r2SCAN+D3(BJ) gives Ge3N4 (space group P31c) (at 4 GPa) a volume of 12.1 Å³/atom.

GGA-PBEsol gives pyrochlore lanthanum dititanate (space group Fd-3m) a volume of 12.7 Å³/atom. Measurements on La2Ti2O7 (P21) find a volume of 12.65 Å³/atom (diffraction).

GGA-PBEsol gives indium gallium aluminum nitride (InGaAl4N6) (space group P3m1) (under an applied pressure of 5 GPa) a volume of 11.1 Å³/atom.

r2SCAN+rVV10 predicts that InB4N3As2 (space group Cm) has a directional harmonic mean hole mass ⟨1/m_h*⟩⁻¹ of 0.525 m_0.